{"formula": "Pt2IrNiSi4", "sg": "Pm", "xc": "GGA-PBEsol", "density of states at the Fermi level [states/eV per atom]": 0.245}
{"formula": "NiSi", "sg": "Fm-3m", "xc": "GGA-PBEsol", "density of states at the Fermi level [states/eV per atom]": 0.594, "mean Fermi velocity [10⁵ m/s]": 7.991, "energy relative to the Pnma structure [meV/atom]": 553.0}
{"formula": "SrFeO₂", "sg": "P4/mmm", "expt.": "ordered moment = 3.6 μB (for Fe, 10 K, neutron powder diffraction)", "xc": "GGA-PBE", "density of states at the Fermi level [states/eV per atom]": 0.840, "mean Fermi velocity [10⁵ m/s]": 1.705, "spin polarisation near the Fermi level [%]": -99.78, "largest spin moment on one atom [μB]": 3.524}
{"formula": "L12 Pt3In", "sg": "Pm-3m", "xc": "r²SCAN", "density of states at the Fermi level [states/eV per atom]": 0.755, "mean Fermi velocity [10⁵ m/s]": 4.110}
{"formula": "In₅Ga₃", "sg": "C2/m", "xc": "DFT-LDA", "density of states at the Fermi level [states/eV per atom]": 0.400}
{"formula": "GePbC", "sg": "P3m1", "xc": "GGA-PBE", "density of states at the Fermi level [states/eV per atom]": 0.369}
{"formula": "CSi3", "sg": "P-4m2", "xc": "GGA-PBEsol", "density of states at the Fermi level [states/eV per atom]": 0.123}
{"formula": "Al₂Ge₂Se₂S₃", "sg": "P3m1", "xc": "DFT-LDA", "density of states at the Fermi level [states/eV per atom]": 0.033}
{"formula": "tetragonal BaNi₂As₂", "sg": "I4/mmm", "xc": "GGA-PBEsol", "density of states at the Fermi level [states/eV per atom]": 0.742}
{"formula": "fluorite-type CoSi₂", "xc": "GGA-PBEsol", "density of states at the Fermi level [states/eV per atom]": 0.338, "mean Fermi velocity [10⁵ m/s]": 7.621}
{"formula": "Ti2TaNbSi2Ge2", "sg": "Pmm2", "case": "+1% biaxial strain in the (010) plane", "xc": "GGA-PBEsol", "density of states at the Fermi level [states/eV per atom]": 0.500}
{"formula": "CaHg5", "sg": "F-43m", "case": "on the lattice of CaGa5", "xc": "GGA-PBE", "remark": "doubtful", "density of states at the Fermi level [states/eV per atom]": 0.366}
{"formula": "PdPbBi", "sg": "I4mm", "xc": "optB88-vdW", "density of states at the Fermi level [states/eV per atom]": 0.433, "mean Fermi velocity [10⁵ m/s]": 8.396}
{"formula": "InBNSb", "sg": "P3m1", "xc": "GGA-PBEsol", "density of states at the Fermi level [states/eV per atom]": 0.157}
{"formula": "Bi2TiAlO6", "sg": "P4/mmm", "case": "at 3 GPa", "xc": "GGA-PBE", "density of states at the Fermi level [states/eV per atom]": 0.305}
{"formula": "Al", "xc": "GGA-PBE", "density of states at the Fermi level [states/eV per atom]": 0.413, "mean Fermi velocity [10⁵ m/s]": 14.30}